r²SCAN run on Sn7S2Se2Te3 (space group R-3m, #166), -2.4% biaxial strain parallel to (0001) finished: volume per atom = 28 Å3/atom
r²SCAN run on Al2SSeTe (space group Cm, #8) finished: volume per atom = 27 Å3/atom
PBEsol run on NbS (space group P-6m2), -2% biaxial strain in the (10-10) plane finished: volume per atom = 15 Å3/atom [lab value: unstrained NbS (P-6m2): volume = 15.55 Å³/atom (diffraction)]
r²SCAN run on AgCuPS4 (space group I-4, #82), +1.5% biaxial strain parallel to (001) finished: volume per atom = 22 Å3/atom
PBEsol run on MoPt2 (space group Immm, #71), +1% biaxial strain parallel to (010) finished: volume per atom = 15 Å3/atom [lab value: unstrained MoPt2 (Immm): volume = 14.77 Å³/atom (diffraction)]
rev-vdW-DF2 run on Bi4P4Se8TeS3 (space group Pm) finished: volume per atom = 26 Å3/atom
rev-vdW-DF2 run on SOCl2 (space group P21/c), at 2 GPa finished: volume per atom = 20 Å3/atom
HSE06 run on Ti4MoGa (space group P4/mcc, #124) finished: volume per atom = 17 Å3/atom
GFN1-xTB (tight binding) run on CV2 (space group P-3m1, #164), -1.2% uniaxial strain parallel to [0001] finished: volume per atom = 11 Å3/atom [lab value: unstrained CV2 (Pbcn): volume = 10.99 Å³/atom (diffraction)]
r²SCAN run on LiTlTiF6 (space group P312, #149), -1.5% biaxial strain parallel to (0001) finished: volume per atom = 15 Å3/atom
PBEsol run on Mo2Ni (space group I4/mcm), +0.8% biaxial strain in the (001) plane finished: volume per atom = 14 Å3/atom
PBEsol run on Co2Rh3Pt2 (space group C2/m, #12) finished: volume per atom = 13 Å3/atom
r2SCAN+D3(BJ) run on C4H4N6S2 (space group C2/c, #15) finished: volume per atom = 11 Å3/atom [lab value: volume = 11.82 Å³/atom (293 K, diffraction)]
PBEsol run on Ca2LuAgTe4 (space group P2/m) finished: volume per atom = 29 Å3/atom
SevenNet-l3i5 (machine-learned potential) run on Fe7Cu (space group Fm-3m, #225) finished: volume per atom = 12 Å3/atom
HISS run on CaInSn (space group P63/mmc, #194), pressure: 1 GPa finished: volume per atom = 26 Å3/atom